Co2B [I4/mmm] by DFT-HSE06 → density of states N(E) averaged over approximately E<sub>F</sub> ± 0.4 eV 0.283 states/eV per atom, spin polarisation in the vicinity of the Fermi level -43.92 %, largest on-site spin moment 1.252 Bohr magnetons; vs experiment: Co2B (tetragonal CuAl2-type, I4/mcm): ordered moment = 0.8 μB (for Co)
Co<sub>9</sub>Y<sub>2</sub>Lu [R-3m] by N12 → density of states N(E) averaged over approximately E<sub>F</sub> ± 0.4 eV 1.379 states/eV per atom, spin polarisation in the vicinity of the Fermi level -53.40 %, largest on-site spin moment 1.348 Bohr magnetons
Ga<sub>7</sub>Fe<sub>5</sub>Zr [Cm], neutral Fe monovacancy (V<sub>Fe</sub>) (next to 3 Fe and 7 Ga), simulation box of 26 atoms by DFT-r2SCAN → density of states N(E) averaged over approximately E<sub>F</sub> ± 0.4 eV 0.455 states/eV per atom, spin polarisation in the vicinity of the Fermi level -26.12 %, total spin moment m<sub>s</sub> of the cell 20.51 Bohr magnetons, largest on-site spin moment 2.731 Bohr magnetons
PdMn<sub>7</sub>N<sub>2</sub> [P4/mmm], S on the N site (S<sub>N</sub>), 1-in-8 replacement by DFT-PBEsol (remark: doubtful) → density of states N(E) averaged over approximately E<sub>F</sub> ± 0.4 eV 0.935 states/eV per atom, spin polarisation in the vicinity of the Fermi level -19.22 %, total spin moment m<sub>s</sub> of the cell 25.81 Bohr magnetons, largest on-site spin moment 2.977 Bohr magnetons
Ga3AlN3As [Pm], Sn substituting for Ga (site 4 of 6), 1 in 12 by DFT-r2SCAN → density of states N(E) averaged over approximately E<sub>F</sub> ± 0.4 eV 0.052 states/eV per atom
NiZr<sub>4</sub>Ge [I422] by r²SCAN+SOC → density of states N(E) averaged over approximately E<sub>F</sub> ± 0.4 eV 1.055 states/eV per atom
InZr<sub>2</sub>ScN [P4/mmm], neutral In monovacancy (V<sub>In</sub>), simulation box of 30 atoms by TM → density of states N(E) averaged over approximately E<sub>F</sub> ± 0.4 eV 0.636 states/eV per atom
Heusler Fe<sub>2</sub>MnSi by DFT-HSE06 (remark: doubtful: the run may have ended in a false, metastable or unconverged electronic or spin state) → density of states N(E) averaged over approximately E<sub>F</sub> ± 0.4 eV 0.616 states/eV per atom, spin polarisation in the vicinity of the Fermi level -50.44 %, largest on-site spin moment 2.885 Bohr magnetons
TaNb2MoSe8 [Pmm2], neutral Se vacancy (site 1 of 4), 24-atom cell by rev-vdW-DF2 → density of states N(E) averaged over approximately E<sub>F</sub> ± 0.4 eV 0.506 states/eV per atom
Mn2Rh9Ni [P4/mmm], Co substituting for Ni, 1 in 4 by DFT-r2SCAN (remark: doubtful) → density of states N(E) averaged over approximately E<sub>F</sub> ± 0.4 eV 1.222 states/eV per atom, spin polarisation in the vicinity of the Fermi level 34.32 %, total spin moment m<sub>s</sub> of the cell 23.07 Bohr magnetons, largest on-site spin moment 3.823 Bohr magnetons
NiNb<sub>4</sub>P [P4/mcc] by DFT-PBEsol → density of states N(E) averaged over approximately E<sub>F</sub> ± 0.4 eV 0.847 states/eV per atom
SnNbK<sub>2</sub>O<sub>6</sub> [Fm-3m] by optB86b-vdW → density of states N(E) averaged over approximately E<sub>F</sub> ± 0.4 eV 0.512 states/eV per atom